Task: estimate the DFT-LDA result for Ti$_{2}$Au$_{2}$AlIn [P$\bar{4}$m2, #115].
Answer: single-crystal elastic constant C33 189.9 GPa, single-crystal elastic constant C44 67.69 GPa, Poisson's ratio ν$_{H}$ in the Hill approximation 0.320, longitudinal sound velocity v$_{l}$ (polycrystalline) 4.754 km s⁻¹, v$_{t}$ (polycrystal) 2.448 km s⁻¹ and θ$_{D}$^el 306.8 K

Q: What does DFT (PBEsol) give for antiperovskite Sc$_{3}$InN [Pm$\bar{3}$m, #221] (+0.5% strain applied along the [001] axis)?
A: The V/N is 17.3 Å3/atom.
In the lab, unstrained Sc3InN (Pm-3m) shows a volume of 17.60 Å³/atom (diffraction).

Q: What does TASK give for SrCaPb2Te4 [Imma] (Imma order with 62% unlike pairs)?
A: The calculated band gap is 2.07 eV.

Q: What does r2SCAN meta-GGA give for BiInO$_{3}$ [Pna2$_{1}$, #33]?
A: The median energy of optical excitations is 6.462 eV.

Q: What does MGGAC give for PrNi$_{5}$ [P6/mmm, #191] (biaxially strained by +0.8% in the (0001) plane) (remark: doubtful: the cells may differ in a second way, such as a distortion that only some of them made, so their differences needn't come from the stated change)?
A: The electronic density of states near the Fermi level (within about 0.2 eV) is 0.686 states/eV per atom.

Q: What does DD-RSH-CAM give for Mg$_{4}$ZnSSe$_{4}$ [P1, #1] (-2% strain applied along the [001] axis)?
A: The calculated minimum direct band gap is 4.075 eV.

Q: What does TM give for Pt2ZnGa2 [P-3m1]?
A: The calculated band gap is 0.00 eV.

Q: What does DFT (PBEsol) give for Be$_{8}$HfTa$_{3}$ [Fmmm, #69]?
A: The E$_{f}$ is -0.18 eV/atom.

Task: estimate the SevenNet-0 (machine-learned potential) result for K2Sc2As2O [I4/mmm] (remark: doubtful: it includes the strain energy of another functional's geometry).
Answer: E$_{f}$ -1.54 eV/atom

Task: estimate the vdW-DF3-opt1 result for SrCuSb [P63/mmc].
Answer: E$_{f}$ -0.75 eV/atom

Task: estimate the HSE06+D3(BJ) result for C$_{10}$H$_{12}$N$_{2}$O$_{8}$S$_{2}$ [P$\bar{1}$, #2].
Answer: calculated minimum direct band gap 5.132 eV

Q: What does HSE06+D3 give for C$_{6}$H$_{4}$ClNO$_{2}$ [P$\bar{1}$, #2] (pressurized to 4.5 GPa)?
A: The cell parameter a is 3.448 Å, the b is 5.477 Å, the c-axis lattice parameter is 13.99 Å, the ρ is 2.028 g cm⁻³, the mean nearest-neighbour (NN) spacing is 1.193 Å and the shortest C–X distance (X in the first shell) is 1.076 Å.
Experiment gives C6H4ClNO2 (P-1) a = 3.741, b = 5.761, c = 14.737 Å (single crystal, 90 K, single-crystal X-ray diffraction, on the paper's own axes).

Q: What does DFT-LDA give for InFeIr2 [Fm-3m]?
A: The calculated band gap is 0.00 eV.

Task: estimate the PET-MAD-S 1.6 (machine-learned potential) result for Hg2SnSiAs4 [I-42m].
Answer: V/N 26.3 Å3/atom

Q: What does DFT (PBEsol) give for CdHgZn$_{4}$Se$_{6}$ [P3m1, #156]?
A: The V/N is 24.4 Å3/atom.

Q: What does DFT (PBEsol) give for SnMg$_{2}$F$_{6}$ [P$\bar{6}$2m, #189] (+0.5% strain applied along the [0001] axis)?
A: The softest optical mode frequency at q = 0 (negative if unstable) is 57.06 cm^-1, the direction-averaged optical dielectric constant is 2.582, the n$_{∞}$ (orientational average) is 1.607 and the optical anisotropy Δn (n$_{e}$ − n$_{o}$) is 0.025.